DFT results

ZnAl₂O₄ spinel in Fd3̄m, -1.5% uniaxial deformation along [111]; mBEEF; volume per atom: 9.4 Å^3/atom [experiment: unstrained ZnAl2O4 (Fd-3m): volume = 9.44 Å³/atom (diffraction)]
Mn₂AlGe in I4mm; AM05; volume per atom: 13.1 Å^3/atom
CsAgCl₂ in R3̄m; HSE06; volume per atom: 50.0 Å^3/atom [experiment: CsAgCl2 (Cmcm): volume = 29.84 Å³/atom (diffraction)]
HgSe in Pmmn; PBEsol; volume per atom: 31.7 Å^3/atom [experiment: HgSe (F-43m): volume = 28.15 Å³/atom (diffraction)]
Ga₆AsP₂Sb₃ in C2/m; PBEsol; volume per atom: 20.1 Å^3/atom
Al2Ag2Se3S in Cm, at 2 GPa; PBEsol; volume per atom: 19.5 Å^3/atom
Cs₂SiAs₂ in Ibam; r²SCANh; volume per atom: 36.0 Å^3/atom [experiment: volume = 35.06 Å³/atom (diffraction)]
TaHfC₂ in R3m; PBEsol; volume per atom: 11.8 Å^3/atom
VTiSiC₃ in P3m1; PBEsol; volume per atom: 11.4 Å^3/atom
Sn₄P₅N₃ in R3; PET-OMAD-S (machine-learned potential); volume per atom: 16.9 Å^3/atom
MnRh₂Al₃ in P4/mmm, biaxially strained by +2% in the (110) plane; MS1; volume per atom: 13.3 Å^3/atom
MgV₂S₆ in C2/m; LDA; volume per atom: 21.4 Å^3/atom
Pb3O4 in Pbam, +4.5% uniaxial strain along [010]; r2SCAN; volume per atom: 17.5 Å^3/atom [experiment: unstrained Pb3O4 (P42/mbc): volume = 18.20 Å³/atom (293 K, diffraction)]
CdHgSe2 in P4/mmm; PBEsol; volume per atom: 22.5 Å^3/atom
ScGa₂AlO₆ in C2/m; r2SCAN; volume per atom: 10.2 Å^3/atom
Pt₆SnPb₅ in R32, biaxially strained by -2.25% in the (0001) plane; r²SCAN+SOC; volume per atom: 21.2 Å^3/atom
Y₂CrN in C2/m; PBEsol; volume per atom: 18.7 Å^3/atom
Li2TlI3 in P-4m2, at 4 GPa; PET-MAD-S 1.6 (machine-learned potential); volume per atom: 29.1 Å^3/atom
HfMoSi₂C₄ in P3m1; PET-OMat-S (machine-learned potential); volume per atom: 12.4 Å^3/atom
Ba₃Sr₃P₃ICl₂ in Cm; r2SCAN; volume per atom: 34.6 Å^3/atom
Al₃P₂As in I4̄m2, biaxially strained by +1% in the (001) plane; SCAN; volume per atom: 21.4 Å^3/atom
ordered Ga₀.₂₅Al₀.₇₅As₀.₂₅Sb₀.₇₅ in P3m1; MACE-MPA-0 (machine-learned potential); volume per atom: 28.5 Å^3/atom
delafossite AgAlO₂ in R3̄m, biaxially strained by +0.5% in the (0001) plane; LDA; volume per atom: 10.7 Å^3/atom [experiment: unstrained AgAlO2 (P63/mmc): volume = 11.09 Å³/atom (diffraction)]
ZnAl2S4 in P-42m; PET-OMat-S (machine-learned potential); volume per atom: 21.0 Å^3/atom [experiment: ZnAl2S4 (Fd-3m): volume = 17.88 Å³/atom (diffraction)]